Crystal & Space group & Case & Method & Remark & Result & experiment \\
\hline
SiO2 & Pna21 & +0.75% shear strain between [100] and [010] & HSE06 & - & calculated lowest direct bandgap 7.446 eV & unstrained SiO2 (P42/mnm): optical gap 8.75 eV (single crystal, 290 K, optical absorption threshold) \\
TiRu$_3$O$_8$ & C2/m & under uniaxial strain of -3% in the [001] direction & optB88-vdW & - & average DOS within approximately ±0.4 eV of the Fermi level 0.709 states/eV per atom; strain energy per atom 2.200 meV atom⁻¹; axial stress under uniaxial loading (tensile positive) -2.106 GPa & - \\
Ag$_4$PdNiSn$_2$ & P$\bar{4}$m2 & [001], [110] shear strain component = +1.5% & PBEsol & - & strain energy per atom 0.665 meV atom⁻¹; shear stress 0.850 GPa & - \\
ordered Ba$_{0.5}$Sr$_{0.5}$TiO$_3$ & I4mm & (100) in-plane biaxial strain of -2% & rigid-ion Morse (force field) & doubtful & strain energy per atom 11.42 meV atom⁻¹; average of the two in-plane principal stresses (tension taken as positive) -7.552 GPa & - \\
Li$_2$NbVF$_6$ & R3 & [0001], [11$\bar{2}$0] shear strain component = +2.25% & r2SCAN & doubtful & directionally averaged hole effective mass (harmonic mean) 3.084 m_0 & - \\
Cs3NbAl2B3 & P-62m & - & PET-OMat-S (machine-learned potential) & without LO-TO splitting & highest optical phonon frequency at Γ 565 1/cm & - \\
YAuS$_2$O$_8$ & Amm2 & - & LDA & - & atomic volume 13.6 Å3/atom & - \\
Pb$_2$HfSnO$_6$ & P4/mmm & - & PBE & doubtful & directionally averaged hole effective mass (harmonic mean) 1.742 m_0 & - \\
IrCu$_3$Al$_8$ & C2 & - & PBEsol & - & E$_{form}$ -0.31 eV/atom & - \\
YInGa$_2$O$_6$ & P$\bar{3}$m1 & - & vdW-DF & - & directionally averaged hole effective mass (harmonic mean) 1.950 m_0 & - \\
cubic perovskite BiAlO$_3$ & Pm$\bar{3}$m & - & HSE06@PBE & - & calculated lowest direct bandgap 3.041 eV & - \\
Ba$_2$CaWO$_6$ & I4/m & ε$_{biax}$ = -4.5% in the (110) plane, all other strains zero & r2SCAN & doubtful & directionally averaged hole effective mass (harmonic mean) 2.829 m_0 & - \\